DFT results

- Zn4SeTe3 [R3m]: PET-MAD-S 1.6+D3(BJ) (machine-learned potential) volume 26.5 Å³ per atom
- TiZrHfN3 [P3m1]: DFT-PBE density of states within about 0.2 eV of the Fermi level 0.354 states/eV per atom
- ZrWSTe3 [P3m1]: rVV10 volume 26.3 Å³ per atom
- Zr2CTe [P63/mmc]: DFT-PBEsol calculated band gap 0.00 eV
- tetragonal LaOCl, (100) in-plane biaxial strain of +3%: LAK energy relative to the unstrained cell 12.82 meV/atom, mean in-plane stress, positive in tension 3.362 GPa
- Zr2Eu2BaTe7 [Cccm]: PBE+U lattice constant a 8.125 Å, lattice constant b 27.40 Å, lattice constant c 7.919 Å
- IrSe2 [P-3m1]: rev-vdW-DF2 (remark: without LO-TO splitting) highest zone-center phonon frequency 212 cm⁻¹
- Ga4P3As [P-4m2], biaxially strained by -2.4% in the (001) plane, cell otherwise fixed: DFT (LDA) (remark: without LO-TO splitting) highest zone-center phonon frequency 402 cm⁻¹
- PbFI, two-dimensional crystal, under an in-plane biaxial strain of +1.5%: vdW-DF-cx ionization potential 6.58 eV
- Ga2PAs [Pmn21]: DFT-r2SCAN static dielectric constant 12.4
- NaLiNi4O6 [P-3m1]: DFT-PBEsol net magnetic moment 0.50 μB per atom
- Fe3Co2Ni [P-3m1]: DFT-PBEsol net magnetic moment 2.03 μB per atom
- MgSiN2 [P3m1], pressure: 3 GPa: GW (G0W0 from PBE) calculated smallest direct gap 2.950 eV [experimental value: MgSiN2 (Pna21): smallest direct gap = 6.35 eV (film, optical transmittance)]
- Al2NiCo [P21], under uniaxial strain of -2% in the [100] direction: PET-OMat-S (machine-learned potential) volume 12.1 Å³ per atom
- MoTiSnTe6 [Cm]: DFT-PBE volume 29.0 Å³ per atom
- wurtzite GaP [P63mc], under uniaxial strain of +2.4% in the [11-20] direction: DFT-PBEsol (remark: doubtful) mean electronic relative permittivity 10.50, long-wavelength refractive index (mean over directions) 3.241 [experimental value: unstrained GaP (F-43m): electronic permittivity = 9.1 (300 K), refractive index = 3.45 (300 K)]